Computed values

MnB4 (space group Immm), -2.4% biaxial strain in the (100) plane / DFT (PBEsol) / total magnetic moment per atom 0.1 μB/atom
trigonal Eu<sub>2</sub>CuH<sub>6</sub> (space group P-3m1) / HSE06 hybrid DFT / calculated energy band gap 0.0 eV
tetragonal Ni<sub>2</sub>W<sub>2</sub>Si<sub>3</sub>Ge (space group P4mm) / LDA (VWN) / DOS within ~0.2 eV of E<sub>F</sub> 0.750 states/eV per atom
orthorhombic C<sub>4</sub>H<sub>12</sub>Pb (space group Pnma) / CHGNet 0.3.0+D3(BJ) (machine-learned potential) / volume 9 Å³ per atom
W (space group Pm-3n), -0.5% uniaxial strain along [110] / DFT (PBEsol) / total energy per atom referenced to zero strain 0.443 meV/atom / uniaxial normal stress (compression negative) -1.693 GPa
rhombohedral NaRhCl<sub>6</sub> (space group R-3) / r2SCAN meta-GGA (remark: doubtful) / cell parameter along the c axis 16.37 angstrom
monoclinic C<sub>6</sub>H<sub>21</sub>BN<sub>3</sub>P (space group Cc) / HSE06+D3(BJ) / formation energy -0.2 eV per atom
orthorhombic Y<sub>4</sub>SiGeSe<sub>2</sub> (space group Cmmm) / r2SCAN meta-GGA / DOS within ~0.2 eV of E<sub>F</sub> 0.172 states/eV per atom
orthorhombic CdMn<sub>2</sub>SSe<sub>2</sub> (space group Imm2), at the lattice parameters of CdZn<sub>2</sub>SSe<sub>2</sub> / r2SCAN meta-GGA / average distance from each atom to its closest neighbor 2.423 angstrom / mean distance between the manganese site and the 4 closest atoms 2.454 angstrom
tetragonal LaMnGe (space group P4/nmm), under uniaxial strain of +2% in the [001] direction, other dimensions fixed / HSE06 hybrid DFT / DOS within ~0.2 eV of E<sub>F</sub> 0.381 states/eV per atom / spin polarisation near the Fermi level -59.71 % / largest local magnetic moment (spin contribution) 3.996 μB [expt.: unstrained LaMnGe (P4/nmm): ordered moment 2.41 μB (for Mn, 280 K, neutron powder diffraction)]
wollastonite-type CaGeO<sub>3</sub>, +1.6% equibiaxial strain in (001) / mBJ / calculated energy band gap 5.9 eV
rhombohedral SrPdSb<sub>2</sub>O<sub>6</sub> (space group R3) / DFT (PBEsol) / m<sub>e</sub>* 1.15 m₀
cubic W<sub>3</sub>Pt (space group Pm-3n), at the lattice parameters of Nb<sub>3</sub>Pt / r2SCAN-L / DOS within ~0.2 eV of E<sub>F</sub> 1.048 states/eV per atom
orthorhombic GaVO<sub>4</sub> (space group Pnc2) / r2SCAN meta-GGA / elastic Debye temperature θ<sub>D</sub> 603.5 K
hexagonal WO<sub>3</sub> (space group P6/mmm) / HSE06 hybrid DFT / min. optical phonon freq. at Γ (imag. as negative) -363.6 cm-1
rhombohedral Pb<sub>2</sub>Zn<sub>2</sub>SnSe<sub>5</sub> (space group R3m) / PET-MAD-S 1.6 (machine-learned potential) (remark: doubtful: it relaxed to a cell whose proportions differ from the given one's by over 8%) / volume 27 Å³ per atom
V2Se (space group P4/nmm), +2.4% uniaxial strain along [001], other dimensions held / TPSS / DOS within ~0.2 eV of E<sub>F</sub> 0.846 states/eV per atom
tetragonal Y<sub>2</sub>ZrIr<sub>3</sub> (space group P4/mmm) / LAK / DOS within ~0.2 eV of E<sub>F</sub> 0.432 states/eV per atom
Fr3CuAg2Bi2 (space group C2/m) / DFT (PBEsol) / harmonic mean of the directional hole effective masses 0.523 m₀ / G<sub>VRH</sub> 5.76 GPa / aggregate Young's modulus Y (VRH) 15.49 GPa / Poisson's ratio ν<sub>H</sub> in the Hill approximation 0.345 / longitudinal sound velocity v<sub>l</sub> (polycrystalline) 1.794 km/s
hexagonal Sc<sub>3</sub>RuIr<sub>2</sub>Al<sub>3</sub> (space group P-62m), at the lattice parameters of Sc<sub>3</sub>RuIr<sub>2</sub>Ga<sub>3</sub> / MS-PBEl (remark: doubtful) / DOS within ~0.2 eV of E<sub>F</sub> 0.749 states/eV per atom
MnFePd3Ni3 (space group C2/m) / HSE06 hybrid DFT (remark: doubtful: the cell isn't fully relaxed) / calculated energy band gap 0.0 eV
orthorhombic Pd<sub>3</sub>Cu<sub>3</sub>Au<sub>2</sub> (space group Cmmm), -1% equibiaxial strain in (001) / WC / volume 14 Å³ per atom
hexagonal InTi<sub>3</sub>Bi<sub>5</sub> (space group P6/mmm) / HSE06 hybrid DFT (remark: doubtful) / DOS within ~0.2 eV of E<sub>F</sub> 0.311 states/eV per atom
TaMoCN (space group P3m1), P3m1 order with 6% unlike pairs / PET-MAD-S 1.6 (machine-learned potential) / E<sub>rel</sub> (reference: P3m1 ordering, 12% unlike pairs) 7.428 meV/atom